| Formula | Space group | System | Functional | V$_{RPBE}$ [A^3/atom] | Energy of formation E$_{f}$ at the RPBE level [eV/atom] | observed |
|---|---|---|---|---|---|---|
| SrCN2 | I4/mcm | compare: structure | RPBE | 14.98 | -0.659 | SrCN2 (R-3m): volume 17.12 Å³/atom (293 K, diffraction); SrCN2 (phase not stated): formation enthalpy -72.5 kcal/mol (298 K) |